Computed values

| compound | symmetry | case | experiment | theory | remark | result |
|---|---|---|---|---|---|---|
| Ba4Sb3 | I-43d, no. 220 | - | - | DFT (r2SCAN) | - | cell parameter a 10.52 Å |
| MnGa2Se4 (manganese selenogallate) | I-4, no. 82 | - | a = 5.677, c = 10.761 Å (defect chalcopyrite) | DFT (r2SCAN) | - | cell parameter a 5.701 Å; c-axis length 10.85 Å |
| LuCuIn | P31m | Zr substituting for Lu, 1 in 9 | - | DFT (r2SCAN) | - | cell parameter a 7.383 Å; c-axis length 3.739 Å; ⟨dNN⟩ (dopant site, 11-fold coordination) 3.024 Å; atomic volume change ΔΩ/Ω0 -0.926 % |
| CuAsSe2 | Pnma, no. 62 | - | - | r2SCAN+D3(BJ) | - | cell parameter a 6.174 Å; lattice parameter b 3.810 Å; c-axis length 14.73 Å |
| delta′-strontium metasilicate | - | - | a = 7.452, b = 6.066, c = 13.479 Å (X-ray diffraction, on the paper's own axes) | hybrid DFT (HSE06) | - | cell parameter a 7.478 Å; lattice parameter b 6.110 Å; c-axis length 13.47 Å; conventional unit cell angle β 116.7 ° |
| Ni3V2O8 | Cmce | Sb substituting for Ni (site 1 of 2), 1 in 6 | - | DFT (r2SCAN) | doubtful | cell parameter a 5.885 Å; lattice parameter b 11.47 Å; c-axis length 8.375 Å; ⟨dNN⟩ (dopant site, 6-fold coordination) 2.002 Å; atomic volume change ΔΩ/Ω0 3.242 % |
| ZnS (zinc monosulfide) | P3m1, no. 156 | Zr incorporated on the Zn sublattice (site 1 of 8), substitution level 1/24 | - | DFT (r2SCAN) | - | cell parameter a 3.826 Å; c-axis length 25.08 Å; ⟨dNN⟩ (dopant site, 4-fold coordination) 2.524 Å; atomic volume change ΔΩ/Ω0 1.485 % |
| pyrochlore gadolinium stannate | - | C incorporated on the O sublattice (next to 4 Gd), substitution level 1/28 | - | DFT (PBEsol) | - | cell parameter a 10.48 Å; ⟨dNN⟩ (dopant site, 4-fold coordination) 2.334 Å; atomic volume change ΔΩ/Ω0 0.868 % |
| SrSnS2 | Pmc21, no. 26 | - | - | DFT (PBEsol) | - | cell parameter a 4.137 Å; lattice parameter b 4.191 Å; c-axis length 11.82 Å |
| KIO3 | R3c | - | - | DFT (r2SCAN) | - | cell parameter a 6.289 Å; c-axis length 15.57 Å |
| YTiNbIr2 | I-4m2 | Au substituting for Ir, 1 in 10 | - | DFT (r2SCAN) | - | cell parameter a 4.359 Å; c-axis length 10.54 Å; ⟨dNN⟩ (dopant site, 5-fold coordination) 2.653 Å; atomic volume change ΔΩ/Ω0 0.926 % |
| Ti5Nb3N8 | P-1, no. 2 | - | - | DFT (r2SCAN) | - | cell parameter a 3.037 Å; lattice parameter b 5.270 Å; c-axis length 10.13 Å |
| ordered Sn0.4Ge0.6Te | Cm, no. 8 | - | - | DFT (PBEsol) | - | cell parameter a 7.497 Å; lattice parameter b 4.269 Å; c-axis length 17.70 Å; D_calc 6.466 g/cc; average nearest-neighbor distance 2.896 Å; conventional unit cell angle β 97.59 ° |
| Ti2Pd3Te8Se2 | P3m1, no. 156 | - | - | r2SCAN+D3(BJ) | - | cell parameter a 3.898 Å; c-axis length 28.55 Å |
| Hf3P | Cmcm | - | - | DFT (r2SCAN) | - | cell parameter a 3.503 Å; lattice parameter b 10.37 Å; c-axis length 8.427 Å; D_calc 12.30 g/cc; average nearest-neighbor distance 2.677 Å; shortest interatomic contact 2.652 Å |
| M-type LuTaO4 | C2/c | S substituting for O (3-fold site), 1 in 16 | - | hybrid DFT (HSE06) | - | cell parameter a 7.089 Å; lattice parameter b 11.11 Å; c-axis length 5.092 Å; average distance from the dopant atom to the nearest neighboring atom 2.360 Å; atomic volume change ΔΩ/Ω0 5.052 % |
| hexagonal delafossite ScCuO2 | - | Ca incorporated on the Sc sublattice, substitution level 1/8 | - | DFT (r2SCAN) | - | cell parameter a 3.246 Å; c-axis length 11.37 Å; ⟨dNN⟩ (dopant site, 6-fold coordination) 2.274 Å; atomic volume change ΔΩ/Ω0 2.048 % |
| TiFeAs | P-62m, no. 189 | - | - | DFT (PBEsol) | - | cell parameter a 6.087 Å; c-axis length 3.667 Å; D_calc 7.564 g/cc; average nearest-neighbor distance 2.424 Å; average nearest-neighbor distance around Ti (CN = 15) 2.838 Å |
| Ta4AuC2As | P-6m2 | - | - | DFT (r2SCAN) | - | cell parameter a 3.257 Å; c-axis length 12.62 Å |
| anti-ReO3-type trisodium nitride | - | - | a = 4.725 Å (293 K, diffraction) | DFT (r2SCAN) | - | cell parameter a 4.709 Å |
| chalcopyrite CuBSe2 | - | Zn incorporated on the B sublattice, substitution level 1/8 | - | DFT (r2SCAN) | - | cell parameter a 5.319 Å; c-axis length 9.881 Å; ⟨dNN⟩ (dopant site, 4-fold coordination) 2.375 Å; atomic volume change ΔΩ/Ω0 3.373 % |
| Hf2TaRu | P4/mmm, no. 123 | Zr incorporated on the Hf sublattice, substitution level 1/16 | - | DFT (r2SCAN) | - | cell parameter a 3.224 Å; c-axis length 7.110 Å; ⟨dNN⟩ (dopant site, 13-fold coordination) 3.047 Å; atomic volume change ΔΩ/Ω0 0.204 % |
| Co2Pt3NiAu2 | P-1, no. 2 | - | - | DFT (PBEsol) | - | cell parameter a 2.744 Å; lattice parameter b 4.652 Å; c-axis length 9.340 Å; D_calc 17.17 g/cc; average nearest-neighbor distance 2.552 Å; average nearest-neighbor distance around Au (CN = 12) 2.789 Å |
| IrRh2Zn | I4/mmm, no. 139 | Ni incorporated on the Ir sublattice, substitution level 1/8 | - | DFT (r2SCAN) | - | cell parameter a 3.815 Å; c-axis length 7.512 Å; ⟨dNN⟩ (dopant site, 12-fold coordination) 2.664 Å; atomic volume change ΔΩ/Ω0 -0.702 % |